With HSE06, we obtain for TlCu2InCl6 [R-3] a theoretical lowest direct band-gap energy E_dir of 2.915 eV.

With PET-OMat-S (machine-learned potential), we obtain for Pt5AuP [P4/mmm] a softest optical mode frequency at q = 0 (negative if unstable) of 41.98 cm^-1.

In experiments on LaP2 (Cc), the volume is 22.77 Å³/atom (diffraction). Calculations on LaP2 [Fm-3m] with r2SCAN yield a volume of 26.6 Å³ per atom.

Calculations on MgHgCdS3 [P3m1] with PET-OMAD-S+D3(BJ) (machine-learned potential) yield an elastic stiffness c44 of 12.67 GPa, a Poisson's ratio (Hill) of 0.394, a polycrystalline P-wave velocity of 4.007 km s⁻¹, a S-wave velocity of the polycrystalline material of 1.677 km s⁻¹ and a θ_D from the mean sound velocity of 197.3 K.

Calculations on FeSc2Si2 [Immm] with PBEsol yield an electronic DOS in a window of about ±0.2 eV centered on the Fermi energy of 0.682 states/eV per atom, a Hill-averaged shear modulus G_H of 87.49 GPa, an E_Hill of 216.0 GPa, a Poisson's ratio (Hill) of 0.234, a polycrystalline P-wave velocity of 7.663 km s⁻¹ and a S-wave velocity of the polycrystalline material of 4.513 km s⁻¹.

Calculations on Ti5Mo4Al [P4/mmm] with r2SCAN yield a theoretical E_g of 0.00 eV.

With TM, we obtain for BaPtGe2 [R-3m] an electronic DOS in a window of about ±0.2 eV centered on the Fermi energy of 0.376 states/eV per atom and an average Fermi velocity of 5.926 10⁵ m/s.

Calculations on spinel CdAl2O4 [Fd-3m] (pressurized to 4 GPa) with evGW@r2SCAN yield a theoretical lowest direct band-gap energy E_dir of 5.820 eV.

With AM05, we obtain for In2Ga5As6Sb [R3m] (remark: doubtful: it includes the strain energy of another functional's geometry) an E_form of -0.26 eV per atom.

With HSE06, we obtain for Ba2Pb4HfO8 [I4/mmm] (pressurized to 6 GPa) a theoretical lowest direct band-gap energy E_dir of 1.724 eV.

With PET-OMat-S (machine-learned potential), we obtain for Ti5Pb3 [P63/mcm] (under uniaxial strain of +2.4% in the [0001] direction, other dimensions fixed) a strain energy of 5.852 meV atom⁻¹ and a uniaxial stress (tension positive) of 3.797 GPa.

Calculations on Cr3FeCo4 [I4/mmm] ((001)-plane biaxial strain: -3%) with PET-OMat-S (machine-learned potential) yield a strain energy of 15.22 meV atom⁻¹ and an average in-plane normal stress (+ tensile, − compressive) of -8.758 GPa.

Calculations on SbS [C2/m] with LDA yield an electronic DOS in a window of about ±0.2 eV centered on the Fermi energy of 0.155 states/eV per atom and an average Fermi velocity of 4.175 10⁵ m/s.

Calculations on Hf5In2N3 [R-3m] with HSE06 yield a theoretical E_g of 0.00 eV.

Calculations on CuAgC4N6 [Amm2] ((001)-plane biaxial strain: +2%) with HSE06 yield a theoretical lowest direct band-gap energy E_dir of 3.829 eV.

With BEEF-vdW, we obtain for Ba2LaTaO6 [R-3] (+0.75% uniaxial strain along [1-100]) (remark: doubtful) a harmonic mean of the directional hole effective masses of 2.033 mₑ.

With rVV10, we obtain for Nb2Se5 [Pmmn] a volume of 32.5 Å³ per atom.

Calculations on CoAg2Cu3Sn6 [P3m1] with rSCAN (remark: doubtful: it includes the strain energy of another functional's geometry) yield an E_form of 0.07 eV per atom.

With HSE06+D3, we obtain for CCl3F3Si [C2/m] a minimum distance from Cl to its nearest neighbors of 2.008 Å and a maximum first-shell bond length around chlorine of 2.009 Å.

With HSE06, we obtain for Fe4Al3Ge [P4/mmm] a volume of 11.6 Å³ per atom.

With r2SCAN+D3(BJ), we obtain for C25H23NO [C2] (remark: doubtful) an electron band mass of 1.84 mₑ.

With HSE06, we obtain for Co4ZnGa3 [P4/mmm] a volume of 11.5 Å³ per atom.

Calculations on Co2PdSe4 [P1] (ordered variant in P1) with r2SCAN yield an electronic DOS in a window of about ±0.4 eV centered on the Fermi energy of 0.492 states/eV per atom and an E − E(C2/m ordering) of 31.83 meV atom⁻¹.

With rVV10, we obtain for GeH2ClI [Pna21] (pressurized to 4 GPa) a volume of 18.9 Å³ per atom.